First-principles data

r2SCAN predicts that D019 Fe<sub>3</sub>Sn in P6<sub>3</sub>/mmc has a net magnetization of 2.0 μ_B/atom. Measurements on Fe3Sn (P63/mmc) find a saturation moment per atom of 1.7 μB (single crystal, 2 K, SQUID magnetometry).
PBEsol predicts that titanium tin carbide MAX phase has a net magnetization of 0.0 μ_B/atom.
r2SCAN gives Zr<sub>2</sub>V<sub>2</sub>C<sub>3</sub> in C2/m a net magnetization of 0.0 μ_B/atom.
r2SCAN predicts that Sc<sub>8</sub>Zn<sub>3</sub>B<sub>12</sub> in Imm2 (remark: the magnetic order is undecided) has a net magnetization of 0.0 μ_B/atom.
r2SCAN predicts that Mn<sub>3</sub>Co<sub>3</sub>GeSiP in P-6 has a net magnetization of 1.3 μ_B/atom.
r²SCAN+rVV10 gives KLiC<sub>2</sub> in Pnma a net magnetization of 0.0 μ_B/atom.
r²SCAN+U gives Rb<sub>4</sub>Cu<sub>2</sub>HgO<sub>4</sub> in Pmna a net magnetization of 0.0 μ_B/atom.
r2SCAN predicts that V<sub>4</sub>MoC<sub>4</sub> in I4/m has a net magnetization of 0.0 μ_B/atom.